DFT results

When β-In2Se3 [R-3m] is calculated with PBE+D3(BJ), the volume is 24.9 Å³/atom. As measured, it has a volume of 27.85 Å³/atom (diffraction). We ran GGA-PBEsol on hcp Cu (+2.25% biaxial strain in the (10-10) plane) and found that its volume is 11.6 Å³/atom. In experiments on unstrained Cu (Fm-3m), the volume is 11.50 Å³/atom (diffraction). We ran MACE-MPA-0 (machine-learned potential) on Si3GeN4SeO [P1] and found that its volume is 13.5 Å³/atom. When cubic BaTiO3 is calculated with DFT-LDA, the volume is 12.3 Å³/atom. As measured, it has a volume of 12.86 Å³/atom (diffraction). When MgZn3O4 [P3m1] is calculated with GGA-PBE, the calculated smallest direct gap is 1.206 eV. As measured, MgZn3O4 (alloy, P63mc) has a band gap of 3.83 eV (film, optical absorption). We ran GGA-PBEsol on Co3Ni4Cu [P3m1] and found that its lattice constant a is 2.456 Å, its lattice constant c is 16.09 Å, its density is 9.384 g/cm³, its mean distance to the nearest neighbour is 2.436 Å, its shortest distance from Cu to its first shell of neighbours is 2.456 Å and its longest distance from Cu to its first shell of neighbours is 2.523 Å. We ran HSE on MgMnO2 [P3m1] (remark: doubtful: the step to a band edge, which was taken from another method's bands, may not hold here) and found that its calculated band gap is 0.64 eV. When RbNa2FeO3 [Pnma] is calculated with PBE+U, the lattice constant a is 6.806 Å, the lattice constant b is 6.356 Å and the lattice constant c is 10.33 Å. We ran GGA-PBE on VMoSTe3 [P3m1] (on the lattice of WMoSTe3) and found that its net magnetic moment is 0.16 μB/atom. When GaAl3N4 [P-43m] is calculated with r²SCAN, the mean electron effective mass is 0.46 m_e. When a nanosheet of Al4TeSe2S (+1.5% biaxial strain in its plane) is calculated with PBE+D3(BJ) (remark: doubtful), the ionization energy is 5.70 eV. We ran GGA-PBE on MoSi4C5 [P3m1] (+1.6% uniaxial strain along [11-20]) and found that its density of states within about 0.2 eV of the Fermi level is 0.154 states/eV per atom.